Computed values

At the r²SCAN level, Al5P2As2Sb [C2] shows a V/N of 23.0 Å³ per atom. At the PBEsol level, hexagonal ZrCo6P4 [P-6m2, #187] shows a formation energy per atom of -0.89 eV per atom. According to PET-OMat-S (machine-learned potential), ZrScTi2Ni8Ga4 [I4/mmm] has a Hill-averaged shear modulus G_H of 45.23 GPa, a Hill-averaged Young's modulus of 123.5 GPa, a C11 of 187.9 GPa, a C12 of 135.0 GPa, a C13 of 135.9 GPa and a C33 of 180.0 GPa. According to PBEsol, AgZn5 [P-62m] has a V/N of 14.3 Å³ per atom. At the PBEsol level, CuAu-ordered CuInS2 [P-4m2] (+1% uniaxial strain along [110]) shows a reflectivity at 589 nm of 26.23 %, an index of refraction at 589 nm of 2.833, an Im(ñ) at 589 nm of 0.819, an index of refraction at 193 nm of 1.808 and an Im(ñ) at 193 nm of 1.770. When unstrained CuInS2 (chalcopyrite, I-42d) is measured, the refractive index is 2.6. According to rVV10, triclinic C6H8B2Se4 [P-1, #2] (remark: doubtful) has a hole conductivity effective mass (directional harmonic mean) of 1.964 m₀. At the rVV10 level, triclinic C22H12N2O2S [P-1, #2] (at 2 GPa) shows a V/N of 9.0 Å³ per atom. Measurements on C22H12N2O2S (P-1) at ambient pressure find a volume of 10.21 Å³/atom (173 K, diffraction). At the PBEsol level, cubic Ta7Co [Pm-3, #200] (biaxially strained by -0.75% in the (001) plane) shows a computed bandgap of 0.00 eV. At the DD-r2SCANH+SOC level, tetragonal Hg2Cd5S7 [I-4m2, #119] shows a computed bandgap of 1.73 eV. According to PBEsol, Mg2PbZnTe4 [Cm] has a formation energy per atom of -0.51 eV per atom. According to PBEsol, tetragonal Gd3TiO [P-4m2, #115] (remark: doubtful) has a speed of sound (shear waves, polycrystal) of 2.265 km s⁻¹ and a θ_D from the mean sound velocity of 270.1 K. According to PBEsol, V2Mn2FeAl [Cmcm] has a longitudinal sound speed in the polycrystalline material of 6.998 km s⁻¹, a speed of sound (shear waves, polycrystal) of 3.618 km s⁻¹ and a θ_D from the mean sound velocity of 526.6 K.